crystal  space group  case  experiment  method  remark  result
Ta<sub>2</sub>Se<sub>3</sub>  P2<sub>1</sub>/m  -  -  LDA  -  atomic volume 19.0 Å³ per atom
tetragonal yttrium niobate  I4<sub>1</sub>/a  -  YNbO4 (C2/c): volume = 12.22 Å³/atom (diffraction)  r²SCAN+D3(BJ)  -  atomic volume 12.2 Å³ per atom
HfCuRhIn  F-43m  -  -  rSCAN  -  DOS within ~0.2 eV of E<sub>F</sub> 0.571 states/eV per atom; average Fermi velocity 4.472 10⁵ m/s
Te2Se  R3m  -  -  PET-OMat-S+D3(BJ) (machine-learned potential)  -  atomic volume 29.4 Å³ per atom
LaZrCu<sub>2</sub>Sb<sub>2</sub>  P-3m1  -  -  HSE06  -  formation enthalpy -0.73 eV atom⁻¹
RbSr2O6I  R-3  -  -  r²SCAN  -  a 6.297 Å; cell parameter along the c axis 14.43 Å; density 4.862 g/cm^3; mean distance to the closest neighbouring atom 2.092 Å; mean Sr–neighbor distance (6 nearest neighbors) 2.577 Å
Zr2GeSiO8  I-4  -  -  PBEsol  without LO-TO splitting  maximum zone-center phonon frequency (no LO-TO splitting) 836 cm-1
Co<sub>4</sub>Al<sub>3</sub>Si  P4/mmm  -  -  r²SCAN  without LO-TO splitting  maximum zone-center phonon frequency (no LO-TO splitting) 421 cm-1
Zr<sub>3</sub>C  Immm  -  -  HSEsol  -  calculated bandgap 0.00 eV
CdHgBi<sub>2</sub>As<sub>2</sub>  Pm  -  -  MACE-MPA-0 (machine-learned potential)  -  highest zone-center phonon frequency of the computed cell 146.1 cm-1
FeIr<sub>5</sub>  Cmmm  uniaxial [100] strain of +2.4%, laterally clamped  -  r²SCAN  -  DOS within ~0.4 eV of E<sub>F</sub> 0.916 states/eV per atom; highest zone-center phonon frequency of the computed cell 209.9 cm-1; largest atomic spin magnetic moment 3.301 Bohr magnetons; strain energy E<sub>s</sub> 12.30 meV/atom; axial stress under uniaxial loading (tensile positive) 11.51 GPa
Sr<sub>2</sub>Zn<sub>2</sub>GeSn  P-6m2  -  -  PBEsol  -  elastic stiffness coefficient c<sub>33</sub> 49.71 GPa; elastic stiffness coefficient c<sub>44</sub> 31.97 GPa; orientation-averaged ρλ product 57.72 10⁻¹⁶ Ω m²; in-plane ρλ product 46.24 10⁻¹⁶ Ω m²; ρλ product along [001] 114.5 10⁻¹⁶ Ω m²; polycrystalline Poisson's ratio ν (Hill average) 0.216
MnMoF<sub>6</sub>  R-3  -  -  PET-OMat-S (machine-learned potential)  -  lowest Γ-point phonon frequency excluding acoustic modes (imaginary reported as negative) 63.42 cm-1
Ba<sub>2</sub>CaPbTe<sub>4</sub>  P2/m  -  -  LDA  -  formation enthalpy -1.38 eV atom⁻¹
Ti4C3N  Pm-3m  -  -  HISS  -  atomic volume 9.7 Å³ per atom
Gd3ScC  Pm-3m  on the lattice of Gd3ScO  -  PBEsol  without LO-TO splitting  maximum zone-center phonon frequency (no LO-TO splitting) 313 cm-1